* MgCeSn2 [I-42m]: DFT-PBEsol enthalpy of formation -0.50 eV/atom
* PdCl₂, neutral Pd(Cl) center in a sheet, 36 atoms/cell: HISS calculated largest energy gap near the Fermi level 1.834 eV, calculated HOMO-LUMO gap 1.834 eV, total spin moment per cell 1 μ_B, maximum atom-resolved spin moment 0.351 μ_B
* Rh₂Au₃Zn₄ [P3̄m1, #164], (0001) surface plane, 8.2 Å slab: DFT (r2SCAN) ⟨d_NN⟩ 2.549 Å, film thickness t from the outermost nuclear positions 6.609 Å, smallest interatomic separation 2.524 Å
* IrRh₄ [I4/m, #87], (110) surface plane, 8.5 Å slab: DFT (LDA) (remark: doubtful: it includes the strain energy of another functional's geometry) surface formation energy 3.42 J/m2
* Pd₂Si [P6̄2m, #189], Al(Pd) center (11-fold site), x_Al = 8.33%: DFT (r2SCAN) D(E) averaged from about 0.4 eV below to about 0.4 eV above E_F 0.229 states/eV per atom
* Cu₂SiS₃ [Cmc2₁, #36]: PET-OMAD-S (machine-learned potential) average volume per atom 17.0 Å³ per atom
* CaPd₁₂Sn₃ [P4/mmm, #123], Au(Pd) center (site 2 of 5), x_Au = 8.33%: DFT (r2SCAN) unit-cell parameter a 4.071 Å, length of lattice vector c 15.93 Å, average distance from the dopant site to its 12 nearest neighbors 2.853 Å, relative change in volume per atom 1.275 %
* Pd₁₂In₃Sb [P4/mmm, #123], neutral Sb(In) center (site 1 of 2), 32-atom host supercell, chemical potentials taken from the elemental phases: MACE-MPA-0 (machine-learned potential) defect formation energy -0.15 eV
* LaCrFeP₂ [I4̄m2, #119], Ni(Fe) center, 1 in every 5 substituted: DFT (r2SCAN) unit-cell parameter a 3.759 Å, length of lattice vector c 11.99 Å, average distance from the dopant site to its 4 nearest neighbors 2.286 Å, relative change in volume per atom 0.023 %
* AmCl₃ [P6₃/m, #176], (101̄0) surface plane, 12.7 Å slab: DFT-PBEsol maximum atom-resolved spin moment 5.796 μ_B
* Zr₂O [P4₂/mnm, #136], (001) surface plane, 4.9 Å slab: DFT (r2SCAN) surface formation energy 1.80 J/m2
* SmAuBi2 [P4/nmm], (100) surface, 4.6 Å film: DFT-PBEsol calculated band-gap energy 0.00 eV
* Sc₅IrPt₄ [P4/mmm, #123], (101) surface plane, 12.8 Å slab: BEEF-vdW (remark: doubtful: it includes the strain energy of another functional's geometry) surface formation energy 1.79 J/m2
* WMo₂O₈, neutral Va(Mo) center in a sheet, 33 atoms/cell: DFT (r2SCAN) (remark: doubtful: the cell's symmetry or starting geometry may have kept it from a lower structure) geometric thickness (center to center of the outermost atoms) 6.972 Å, avg. 1NN radial relaxation around the defect (+ outward, − inward) 0.011 Å, maximum host-atom displacement 0.250 Å
* Y₄AsSe₃ [Pm3̄m, #221]: HISS D(E) averaged from about 0.4 eV below to about 0.4 eV above E_F 0.392 states/eV per atom
* BaFeP [P4/nmm, #129], (100) surface plane, 13.3 Å slab: PET-OMat-S (machine-learned potential) surface formation energy 0.70 J/m2
* Sn₄GeS₄Se [Cm, #8], neutral Va(Sn) center (site 1 of 4), 30 atoms/cell: hybrid DFT (HSE06) calculated HOMO-LUMO gap 0.000 eV
* OsRuFe₂P₄ [Pm, #6]: DFT (r2SCAN) average distance d_avg from Ru to the 6 nearest atoms 2.417 Å, average distance d_avg from Os to the 6 nearest atoms 2.426 Å
* Ir₂PtAl₂Co [I4/mmm, #139]: PET-OMat-S (machine-learned potential) enthalpy of formation -0.59 eV/atom
* Nb₁₃Pd₃ [Amm2, #38], Hf(Nb) center (site 5 of 7), 1 in every 26 substituted: r²SCAN+rVV10 substitution energy E_sub -0.04 eV
* Pb₅Se₄Te [Immm, #71], (001) surface plane, 10.9 Å slab: BEEF-vdW E_vac − E_VBM 4.74 eV
* wolframite NiWO₄: hybrid DFT (HSE06) (remark: not the ground state) calculated largest energy gap near the Fermi level 3.629 eV, calculated HOMO-LUMO gap 3.629 eV, maximum atom-resolved spin moment 1.757 μ_B [observed: band gap 3.0 eV (monoclinic wolframite, powder, 300 K, optical absorption), ordered moment 2.25 μB (single crystal, for Ni, single-crystal neutron diffraction)]
* CoPdGe₂Si₂ [R3m, #160], Al(Si) center (4-fold site), 1 in every 8 substituted: r²SCAN+SOC D(E) averaged from about 0.4 eV below to about 0.4 eV above E_F 0.257 states/eV per atom
* Ti₅TaRu₆ [Immm, #71]: DFT (r2SCAN) unit-cell parameter a 4.361 Å, b 6.163 Å, length of lattice vector c 13.07 Å, volumetric mass density 9.706 g cm⁻³, ⟨d_NN⟩ 2.655 Å, smallest interatomic separation 2.646 Å